A Mg$_{\mathrm{Ga}}$ center in ordered Ga$_{0.25}$Al$_{1.75}$O$_3$ in R-3, no. 148 was studied in r²SCAN, against HSE06's band edges, where its acceptor level above the VBM equals 1.52 eV and its depth of the defect's deepest level from the nearer band edge equals 1.52 eV.
Within r²SCAN+rVV10, Bi$_2$RhSr (105) in Immm, no. 71 (remark: perhaps lowered by a distortion) is found to have a surface energy per unit area of 0.7 J/m².
Within BEEF-vdW, on RPBE's structures, In$_3$Au$_4$Li$_2$ (001) in C2/m, no. 12 (remark: relaxed again to a volume 8% larger than its try's) is found to have a H adsorption energy (BEEF-vdW) of 0.42 eV, a Cl adsorption energy (BEEF-vdW) of -0.87 eV and a hydrogen adsorption energy minus chlorine adsorption energy with the BEEF-vdW functional of 1.29 eV.
Within RPBE, ThNd$_2$Si$_4$ (001) in Immm, no. 71 is found to have a *OH adsorption energy ΔE from RPBE of -1.50 eV.
Within DFT (r2SCAN), CuRuGe24Si32P6 in #1 is found to have a magnetic moment per atom of 0.0 Bohr magnetons per atom.
Within DFT (PBEsol), O'3-sodium nickel oxide is found to have a maximum on-site magnetic moment of 0.65 Bohr magnetons, a J$_s$ of 0.00 T and a FM stabilisation energy against the most favourable competing order of -2 meV per magnetic atom. As measured, it has an ordered moment of 1 μB (monoclinic Jahn-Teller distorted layered structure, powder, for Ni, neutron diffraction).
Within r²SCAN+rVV10, In$_{15}$PdSe$_{16}$S$_8$ in P1, no. 1 is found to have an enthalpy of formation of -0.6 eV per atom.
Within r²SCAN+rVV10, BiSn$_5$La$_8$ in I-4, no. 82 is found to have a calculated density of 6.75 g/cm3, an energy relative to the most stable decomposition products of 0 meV/atom, a cohesive energy of 4.78 eV per atom and an electronic DOS g(E$_F$) of 0.86 per eV per atom.
AgP in F-43m, no. 216 was studied in DFT (r2SCAN), where its enthalpy of formation equals 0.6 eV per atom.
Within DFT (r2SCAN), FeCo$_3$O$_8$ in Immm, no. 71 is found to have a calculated density of 5.81 g/cm3, an energy relative to the most stable decomposition products of 19 meV/atom, a cohesive energy of 4.64 eV per atom and an electronic DOS g(E$_F$) of 0.31 per eV per atom.
SnZn$_{11}$Mg$_{12}$Se$_{24}$ in Pm, no. 6 was studied in HSEsol, where its atomic volume equals 24 Å3/atom.
Within DFT (r2SCAN), AlFe$_2$ (010) in C2/m, no. 12 (slab: large) is found to have a r²SCAN ΔE$_{ads}$(F) of -1.195 eV.
MgCa$_{11}$Sr$_4$O$_{16}$ (100) in I4/mmm, no. 139 was studied in DFT (r2SCAN), where its surface energy per unit area equals 0.7 J/m².
The (112) surface of Hf3Ni7Si4 in C2/m was studied in DFT (r2SCAN), where its r2SCAN E$_{ads}$(H$_2$S, molecular) equals -0.99 eV.
Within DFT (r2SCAN), manganese (110) in P4$_1$32, no. 213 is found to have a surface energy per unit area of 1.8 J/m².
Within HSE06+D3, Cu2HgSiTe2Se2 in C2 is found to have an enthalpy of formation of -0.3 eV per atom.
Within r²SCAN+rVV10, Zn$_2$Ti$_3$N in P4$_1$32, no. 213 is found to have an enthalpy of formation of -0.9 eV per atom.
Within DFT (r2SCAN), ZnIrTi in P-3m1, no. 164 is found to have an atomic volume of 15 Å3/atom.
Within DFT (PBEsol), Zr$_4$C$_3$ in C2/m, no. 12 is found to have a calculated density of 6.57 g/cm3, an energy relative to the most stable decomposition products of 96 meV/atom and an electronic DOS g(E$_F$) of 0.32 per eV per atom.
Within DFT (r2SCAN), La2W2O9 in P-1 is found to have a calculated density of 7.47 g/cm3, an energy relative to the most stable decomposition products of -24 meV/atom and a cohesive energy of 6.83 eV per atom.
Within DFT (r2SCAN), the (201) surface of ZrFeSi in Pnma is found to have a surface energy per unit area of 2.5 J/m².
Within the study of doping limits (r²SCAN+rVV10, against HSE06's band edges), samarium oxide in Immm, no. 71 is found to have a p-type pinning energy relative to the VBM of 0.60 eV and an n-type Fermi-level limit below E$_C$ of -0.58 eV.
Within DFT (r2SCAN), In$_2$Rh in P4/mmm, no. 123 is found to have an enthalpy of formation of -0.4 eV per atom.
iridium diboride in C2/m, no. 12 was studied in DFT (r2SCAN), where its enthalpy of formation equals 0.0 eV per atom.